| crystal | space group | theory | computed band gap [eV] | experiment |
|---|---|---|---|---|
| Nb₁₂GaBi₃O₃₆ | Cm | r2SCANh | 3.65 | - |
| BiNbO₄ (bismuth orthoniobate) | Cmc2₁ | G0W0 with spin-orbit coupling | 3.58 | BiNbO4 (phase not stated): band gap 2.6 eV |
| chalcopyrite SnMgP₂ | - | DD-r2SCANH with spin-orbit coupling | 2.40 | - |
| HfSiO₄ (hafnium(IV) silicate) | I4₁/amd | DD-RSH-CAM with spin-orbit coupling | 8.95 | HfSiO4 (amorphous): band gap 6.0 eV |
| YTiSbO6 | Pna21 | HSE06 | 4.43 | - |
| Co₃S₄ (cobalt(II,III) sulfide) | Fd-3m | HSE06 | 1.57 | - |
| BaSr3Ti4O12 | P4/mmm | HSE06 | 3.29 | Ba0.25Sr0.75TiO3 (alloy, Pm-3m): band gap 3.4 eV (film, UV-vis spectrophotometry) |
| Al₄CaBaO₈ | Imm2 | HSE06 | 6.33 | - |